{"compound": "PdSeS", "space_group": "P21/c", "system": "(010) surface, 5.7 Å film", "method": "vdW-DF2", "theoretical energy gap [eV]": 0.57, "lab value": "bulk PdSeS (PdS2 type): band gap 0.65 eV"}
{"compound": "HfZrO4", "space_group": "P21/m", "system": "neutral Hf-on-Zr antisite, 24-atom cell", "method": "DFT-PBE", "mean outward displacement of first-shell atoms from the defect site [Å]": -0.014, "largest displacement of a host atom [Å]": 0.016}
{"compound": "ThTc2Si2", "space_group": "I4/mmm", "system": "neutral Si-on-Tc antisite, under +1.6% of biaxial strain in the (001) plane (on the ordered crystal's own axes), 25-atom cell, from the pure elements", "method": "MACE-MPA-0 (machine-learned potential)", "ΔE_f [eV]": 0.65}
{"compound": "monoclinic gallium telluride", "space_group": "C2/m, No. 12", "system": "ultrathin sheet, 1 layer thick", "method": "HSE06@PBE", "theoretical minimum direct band gap [eV]": 2.001, "lab value": "GaTe (C2/m): band gap 1.67 eV (nanostructure, 4 layers, room-temperature photoluminescence peak)"}
{"compound": "(010) ZrTiSi2 surface", "space_group": "Pmc21, No. 26", "system": "d_slab = 10.4 Å", "method": "DFT-PBE", "avg. NN distance r_NN [Å]": 2.527, "slab thickness between the outermost nuclei [Å]": 9.335, "minimum interatomic distance [Å]": 2.391}
{"compound": "Cr", "space_group": "Im-3m", "method": "DFT-PBE", "average volume per atom [Å^3/atom]": 11.5, "lab value": "volume 11.99 Å³/atom (diffraction)"}
{"compound": "rutile SnO2", "space_group": "P42/mnm", "method": "HSE06@PBE", "theoretical energy gap [eV]": 2.79, "lab value": "band gap 3.6 eV (0 K)"}
{"compound": "(010) TiPdSi2 surface", "space_group": "P21/m, No. 11", "system": "d_slab = 7.0 Å", "method": "DFT-PBE", "remark": "doubtful: it includes the strain energy of another functional's geometry", "surface energy [J m⁻²]": 1.32}
{"compound": "(100) Hf2Ta3 surface", "space_group": "C2/m, No. 12", "system": "d_slab = 6.9 Å", "method": "DFT (LDA)", "density of states within about 0.2 eV of the Fermi energy [states/eV per atom]": 1.307}
{"compound": "(100) PbFCl-type yttrium oxychloride surface", "system": "d_slab = 7.8 Å", "method": "DFT-PBE", "surface energy [J m⁻²]": 0.63}
{"compound": "YTaSe5S", "space_group": "Pm, No. 6", "method": "r2SCAN+D3(BJ)", "density of states within about 0.4 eV of the Fermi energy [states/eV per atom]": 0.205, "mixing energy relative to YTaS6 and YTaSe6 in the Pm structure [meV atom⁻¹]": 13.61}
{"compound": "magnesium metasilicate", "space_group": "C2/m, No. 12", "method": "DFT-PBE", "cell parameter a [Å]": 12.76, "cell parameter along the b axis [Å]": 2.919, "unit cell dimension c [Å]": 5.637, "density ρ [g/cm³]": 3.225, "avg. NN distance r_NN [Å]": 1.712, "β (conventional cell) [deg]": 100.1, "lab value": "MgSiO3 (enstatite, Pbca): density 3.2 g/cm³ (approximate value)"}